First-principles data

ZrV2Ti3Ge2Si (space group Amm2) by MACE-MPA-0 (machine-learned potential) → softest optical mode frequency at q = 0 (negative if unstable) 105.6 cm⁻¹
tetragonal CrFe2Ru (space group I4/mmm) by PBEsol (remark: doubtful) → softest optical mode frequency at q = 0 (negative if unstable) 171.9 cm⁻¹
tetragonal As2NiRuTi2 (space group I-42d) by MACE-MPA-0 (machine-learned potential) → softest optical mode frequency at q = 0 (negative if unstable) 123.2 cm⁻¹
monoclinic Na2ScSe4Ti (space group P2/m) by SevenNet-0 (machine-learned potential) → softest optical mode frequency at q = 0 (negative if unstable) 51.51 cm⁻¹
tetragonal MgScZn (space group P4/nmm) by PBEsol → softest optical mode frequency at q = 0 (negative if unstable) 89.90 cm⁻¹
hexagonal Co4NiRh (space group P-6m2) by HSE06 → softest optical mode frequency at q = 0 (negative if unstable) 69.35 cm⁻¹
rhombohedral Co8TaY3 (space group R3m) by SevenNet-l3i5 (machine-learned potential) → softest optical mode frequency at q = 0 (negative if unstable) 40.76 cm⁻¹
monoclinic AlGa2O6Sc (space group C2/m) by PBEsol → softest optical mode frequency at q = 0 (negative if unstable) -95.20 cm⁻¹, mean electronic dielectric constant ε∞ 4.465, direction-averaged n(0) 2.113
HfZrSi2 (space group P4/mmm), +1% uniaxial strain along [100] by r2SCAN → softest optical mode frequency at q = 0 (negative if unstable) 98.27 cm⁻¹
orthorhombic IrOs5 (space group Amm2) by PET-OMat-S (machine-learned potential) → softest optical mode frequency at q = 0 (negative if unstable) 95.42 cm⁻¹
cubic Ag7Tl (space group Fm-3m) by SevenNet-0 (machine-learned potential) → softest optical mode frequency at q = 0 (negative if unstable) 48.34 cm⁻¹
MnCo2Al3 (space group I4/mmm) by PBEsol → softest optical mode frequency at q = 0 (negative if unstable) 164.5 cm⁻¹
cubic Cu4LiZr (space group F-43m) by PET-OMAD-S (machine-learned potential) → softest optical mode frequency at q = 0 (negative if unstable) 107.7 cm⁻¹
triclinic C8H6BrN3O2 (space group P-1), external pressure of 2 GPa by r²SCAN+D3(BJ) → softest optical mode frequency at q = 0 (negative if unstable) 53.47 cm⁻¹
tetragonal CO2 (space group P42/mnm) by HSE06+D3 → softest optical mode frequency at q = 0 (negative if unstable) 88.42 cm⁻¹
monoclinic CoFe4Mn3 (space group P2/m) by MEAM (force field) → softest optical mode frequency at q = 0 (negative if unstable) 68.05 cm⁻¹
triclinic C26H10N4 (space group P-1), external pressure of 4 GPa by PET-OMat-S+D3(BJ) (machine-learned potential) → softest optical mode frequency at q = 0 (negative if unstable) 61.89 cm⁻¹
monoclinic Co2Ni3Pd4 (space group C2/m) by EAM (force field) → softest optical mode frequency at q = 0 (negative if unstable) 69.19 cm⁻¹
rhombohedral Ca6La (space group R-3) by PET-OMat-S (machine-learned potential) → softest optical mode frequency at q = 0 (negative if unstable) 32.33 cm⁻¹
rhombohedral La6MoO12 (space group R-3) by PET-OMat-S (machine-learned potential) → softest optical mode frequency at q = 0 (negative if unstable) 89.52 cm⁻¹
tetragonal AlPdPt2 (space group P4/mmm) by r2SCAN → softest optical mode frequency at q = 0 (negative if unstable) 94.30 cm⁻¹
monoclinic AsB4N2P (space group Cm) by MACE-MPA-0 (machine-learned potential) → softest optical mode frequency at q = 0 (negative if unstable) 200.1 cm⁻¹
tetragonal P4Pb2SiSn (space group I-4) by HSE06 → softest optical mode frequency at q = 0 (negative if unstable) 33.84 cm⁻¹
orthorhombic CTe2 (space group Cmce), external pressure of 3 GPa by vdW-DF-C09 → softest optical mode frequency at q = 0 (negative if unstable) -52.80 cm⁻¹
vacancy-ordered double perovskite Rb2PtCl6 (space group Fm-3m), +1% biaxial strain in the (001) plane by PBEsol → softest optical mode frequency at q = 0 (negative if unstable) 39.62 cm⁻¹, mean electronic dielectric constant ε∞ 3.304, direction-averaged n(0) 1.818, refractive index difference ne − no 0.001; vs measured: unstrained Rb2PtCl6 (Fm-3m): refractive index 1.817 (powder, at 589 nm, grain immersion in white light)
rhombohedral S4Sc5Se (space group R-3m) by PBEsol → softest optical mode frequency at q = 0 (negative if unstable) 95.10 cm⁻¹
scheelite-type KO4Tc, (001)-plane biaxial strain: -0.8% by PBEsol → softest optical mode frequency at q = 0 (negative if unstable) 63.02 cm⁻¹, mean electronic dielectric constant ε∞ 2.840, direction-averaged n(0) 1.685, refractive index difference ne − no 0.048
tetragonal RhRuTi4 (space group P4/mmm) by SevenNet-0 (machine-learned potential) → softest optical mode frequency at q = 0 (negative if unstable) 58.50 cm⁻¹
CoPtNi2Al4 (space group P4mm) by r2SCAN → softest optical mode frequency at q = 0 (negative if unstable) 82.09 cm⁻¹
TaFe4Cd (space group F-43m) by MACE-MPA-0 (machine-learned potential) → softest optical mode frequency at q = 0 (negative if unstable) 127.7 cm⁻¹
tetragonal Ba4O10Sn3 (space group I4/mmm) by SevenNet-0 (machine-learned potential) → softest optical mode frequency at q = 0 (negative if unstable) 52.71 cm⁻¹
tetragonal CaMoZr2 (space group P4/mmm) by PET-OMat-S (machine-learned potential) → softest optical mode frequency at q = 0 (negative if unstable) 71.97 cm⁻¹